{"formula": "NbPdZr2", "sg": "P4/mmm", "xc": "r2SCAN-L", "ΔEf [eV/atom]": -0.31}
{"formula": "AgF2Na", "sg": "P21/m", "case": "+2% uniaxial strain parallel to [100]", "xc": "r²SCAN", "a-axis length [angstrom]": 4.775, "cell length b [angstrom]": 3.248, "lattice parameter c [angstrom]": 6.941, "ρ_calc [g cm⁻³]": 5.229, "mean nearest-neighbour distance [angstrom]": 2.292, "shortest Ag–neighbor distance in the first coordination shell [angstrom]": 2.383}
{"formula": "CaF6Mn", "sg": "R-3m", "xc": "r²SCAN", "calculated energy band gap [eV]": 3.28}
{"formula": "Ag2CdPbSe2Te2", "sg": "Fmm2", "xc": "PET-OMAD-S (machine-learned potential)", "ΔEf [eV/atom]": -0.13}
{"formula": "Gd3MgO", "sg": "Pm-3m", "xc": "HSE06", "remark": "not the ground state; without LO-TO splitting", "highest optical phonon frequency at Γ [cm-1]": 309}
{"formula": "CuIr2Mo", "sg": "P4/mmm", "xc": "HSE06", "B0 [GPa]": 272}
{"formula": "AuCuI4RbTl", "sg": "C2", "case": "-1% uniaxial strain parallel to [100]", "xc": "PBEsol", "lowest optical-branch frequency at the BZ center (negative for an imaginary mode) [cm-1]": 19.70}
{"formula": "L12 Fe3Ga", "case": "(001) in-plane biaxial strain of +2%", "xc": "vdW-DF2", "net spin moment [μ_B/atom]": 1.74}
{"formula": "AlGa2InSb4", "sg": "Pmm2", "xc": "PBEsol+D3(BJ)", "remark": "doubtful: it includes the strain energy of another functional's geometry", "ΔEf [eV/atom]": -0.03}
{"formula": "Y2BiTe", "sg": "R-3m", "xc": "PBEsol", "lowest optical-branch frequency at the BZ center (negative for an imaginary mode) [cm-1]": 105.7}
{"formula": "InGaAl2P2Sb2", "sg": "Pm", "xc": "HISS+SOC", "orientationally averaged effective hole mass (harmonic average) [m0]": 0.240, "G_Hill [GPa]": 40.25, "polycrystalline Young's modulus (Hill) [GPa]": 101.4, "maximum zone-centre vibrational frequency of the computational cell [cm-1]": 447.1, "energy of mixing ΔE_mix (reference states: GaAlPSb and InAlPSb, both in space group Pmc21) [meV atom⁻¹]": 11.17, "VRH Poisson's ratio": 0.260}
{"formula": "hexagonal TeZn", "sg": "P63mc", "case": "+4.5% strain along [0001], no Poisson relaxation", "xc": "r2SCAN+D3(BJ)", "calculated lowest direct bandgap [eV]": 1.583, "measured": "TeZn (P63mc): band gap 2.3 eV (nanostructure, micro-photoluminescence of single nanowires at room temperature)"}
{"formula": "Na2SbTe4Y", "sg": "P2/m", "xc": "r²SCAN", "orientationally averaged effective hole mass (harmonic average) [m0]": 0.326}
{"formula": "rhombohedral MoS2", "case": "-1% uniaxial strain parallel to [1-100]", "xc": "PBE0", "calculated energy band gap [eV]": 2.30}
{"formula": "LaMo2Si2C", "sg": "P4/mmm", "case": "+0.8% uniaxial strain along [110]", "xc": "r²SCAN", "lowest optical-branch frequency at the BZ center (negative for an imaginary mode) [cm-1]": 121.7}
{"formula": "As4Cd3HgSb4", "sg": "R3m", "case": "(0001) in-plane biaxial strain of +4.5%", "xc": "HSE06", "calculated energy band gap [eV]": 0.00}
{"formula": "GeSiW", "sg": "Cmmm", "xc": "PET-OMat-S (machine-learned potential)", "remark": "without LO-TO splitting", "highest optical phonon frequency at Γ [cm-1]": 378}
{"formula": "CoNi5", "sg": "P-62m", "xc": "EAM (force field)", "G_Hill [GPa]": 72.40, "polycrystalline Young's modulus (Hill) [GPa]": 189.1, "C11 [GPa]": 296.2, "C12 [GPa]": 141.8, "C13 [GPa]": 84.18, "C33 [GPa]": 263.7}
{"formula": "S3SnTeZr", "sg": "P3m1", "xc": "LDA", "N(E) within ~0.2 eV of EF [states/eV per atom]": 0.360}
{"formula": "AuHTe", "sg": "P-1", "xc": "LDA", "remark": "doubtful: it includes the strain energy of another functional's geometry", "ΔEf [eV/atom]": 0.02}
{"formula": "Nb3CuAu2Zn6", "sg": "Cmmm", "case": "-2.4% uniaxial strain along [010]", "xc": "PBEsol", "remark": "without LO-TO splitting", "highest optical phonon frequency at Γ [cm-1]": 239}
{"formula": "CuPt2Ti", "sg": "I4/mmm", "xc": "LDA", "ΔEf [eV/atom]": -0.78}
{"formula": "Ti3MoAl4", "sg": "C2/m", "xc": "r2SCAN+SOC", "average volume per atom [Å3/atom]": 15.7}
{"formula": "CuLa2LiO2S2", "sg": "P-4m2", "case": "(100) in-plane biaxial strain of +1.6%", "xc": "HSE06", "calculated energy band gap [eV]": 3.24}